Q: What does rev-vdW-DF2 give for CuCaO2 (No. 123) (ε_[100] = +1%, uniaxial)?
A: The lowest optical phonon at the zone centre (negative if imaginary) is 100.6 cm⁻¹.

Q: What does DFT (PBEsol) give for GaLiSSe (No. 24) ((010) biaxial strain, ε = -3%)?
A: The volume is 20.6 Å³/atom.

Task: estimate the optPBE-vdW result for Au2MgSe4 (No. 88) (remark: doubtful: it includes the strain energy of another functional's geometry).
Answer: energy of formation -0.37 eV/atom

Q: What does MACE-MPA-0+D3(BJ) (machine-learned potential) give for CdAlSbSe (R3m) (-1% biaxial strain in the (0001) plane) (remark: without LO-TO splitting)?
A: The top optical phonon is 327 cm-1.

Task: estimate the PET-OMat-S+D3(BJ) (machine-learned potential) result for Hg3Cd3SeTe5 (No. 25).
Answer: bulk modulus 41 GPa

Task: estimate the hybrid DFT (HSE06) result for InAu4Pd (No. 2).
Answer: volume 17.6 Å³/atom

Task: estimate the DFT (PBEsol) result for YTiCu (P4/nmm).
Answer: elastic constant C44 34.89 GPa, Poisson's ratio (Hill average) 0.328, longitudinal speed of sound in a polycrystal 4.804 km/s, transverse speed of sound in a polycrystal 2.430 km/s and elastic Debye temperature 301.1 K

Task: estimate the DFT (PBEsol) result for B31 nickel monosilicide (+2.25% strain along the [010] axis, no transverse cell relaxation).
Answer: theoretical band gap 0.00 eV
Experiment gives unstrained NiSi (Pnma) a band gap of 0 eV (a metal, no gap).

Task: estimate the hybrid DFT (HSE06) result for LaRhIn2 (Cmcm).
Answer: theoretical band gap 0.00 eV

Q: What does WC give for VZr2C3 (No. 139) (using the Zr2TiC3 cell parameters)?
A: The theoretical band gap is 0.00 eV.

Q: What does DFT (PBEsol) give for Cd3HgZn2Se6 (Cm) (remark: doubtful: the gap is so narrow that the bands may be inverted)?
A: The hole mass (harmonic mean over directions) is 0.078 m_e.

Q: What does hybrid DFT (HSE06) give for Cd2MgBeTe4 (No. 111)?
A: The theoretical band gap is 2.34 eV.

Task: estimate the DFT (PBEsol) result for Zr2TiAg (P4/mmm).
Answer: energy of formation -0.09 eV/atom

Task: estimate the PBEsol+DMFT result for Nb2TiMo (Cmm2) (on the lattice of Nb2WMo).
Answer: largest lasting moment of a d shell in the paramagnet 0.234 μB, largest instantaneous moment of a d shell 1.757 μB and mass enhancement of the quasiparticles 1.154

Task: estimate the HSE06+D3(BJ) result for AgTa2Cl12 (No. 2) (remark: doubtful: the average over energy may be far from the value at the Fermi level itself, and can even change the other way).
Answer: density of states within about 0.4 eV of the Fermi level 0.185 states/eV per atom

Q: What does DFT (r2SCAN) give for ZnCdMgO3 (No. 164) (ε_[0001] = -1%, uniaxial)?
A: The mean transverse strain is 0.284 %.

Task: estimate the PET-OMat-S (machine-learned potential) result for GaIn2YO6 (No. 187).
Answer: bulk modulus 141 GPa

Q: What does PET-OMat-S (machine-learned potential) give for ZnZr2N (No. 63)?
A: The bulk modulus is 128 GPa.

Q: What does PET-MAD-S 1.6 (machine-learned potential) give for Al2LaSi2 (No. 164) ((0001) biaxial strain, ε = +2%)?
A: The volume is 22.4 Å³/atom.

Q: What does DFT (PBEsol) give for Na2H2ClF3 (Pm)?
A: The volume is 14.5 Å³/atom.

Task: estimate the DFT (LDA) result for VZrC2 (No. 194).
Answer: density of states within about 0.2 eV of the Fermi level 0.474 states/eV per atom

Task: estimate the HSEsol result for Sc2PSe (No. 123) (using the Sc2AsSe cell parameters).
Answer: theoretical band gap 0.00 eV

Q: What does DFT (PBEsol) give for SrCa2NAs (P4/mmm) (remark: doubtful: the gap is so narrow that the bands may be inverted)?
A: The mean electron mass is 0.11 m_e.

Q: What does DFT (PBEsol) give for ZnTi4C2Sb (No. 187) (using the Ti4AuC2Sb cell parameters)?
A: The resistivity from phonons at 300 K (in the basal plane) is 23.66 μΩ cm, the resistivity from phonons at 300 K (along c) is 153.9 μΩ cm, the electron-phonon coupling constant λ is 0.431 and the electrons' mean free path at 300 K is 5.075 nm.

Task: estimate the DFT (PBEsol) result for niobium monosulfide (No. 187).
Answer: density of states within about 0.4 eV of the Fermi level 0.589 states/eV per atom

Q: What does r2SCAN+D3(BJ) give for AlHgSI (No. 156)?
A: The mean electron mass is 0.26 m_e.

Task: estimate the rSCAN result for GaSc3N (No. 221).
Answer: density of states within about 0.4 eV of the Fermi level 0.427 states/eV per atom

Task: estimate the DFT (r2SCAN) result for BeAgAs (No. 194).
Answer: mean electron mass 0.19 m_e

Q: What does evGW0@PBEsol give for AgBS2 (No. 4)?
A: The theoretical smallest direct gap is 2.317 eV.

Q: What does rSCAN give for Pb2TeBrCl (No. 12)?
A: The hole mass (harmonic mean over directions) is 0.903 m_e.

Q: What does hybrid DFT (HSE06) give for Cd3LiRbO4 (No. 8)?
A: The lattice constant a is 12.02 Å, the lattice constant b is 3.681 Å, the lattice constant c is 8.703 Å, the density is 5.841 g/cm³, the mean distance to the nearest neighbour is 2.180 Å and the β of the conventional cell is 133.2 °.

Task: estimate the HISS+SOC result for In3Al4Sb7 (R3m).
Answer: volume 31.2 Å³/atom